First-principles data

* face-centered cubic elemental potassium: PBE volume 73.9 A^3/atom [observed: K (Im-3m): volume = 75.62 Å³/atom (diffraction)]
* Ga2AlN3 (Cmc2_1), under uniaxial strain of +1.2% in the [010] direction: PBEsol lowest ω_opt(Γ) (< 0 if imaginary) 151.3 cm⁻¹, mean high-frequency relative permittivity 5.353, orientationally averaged refractive index in the long-wavelength limit 2.314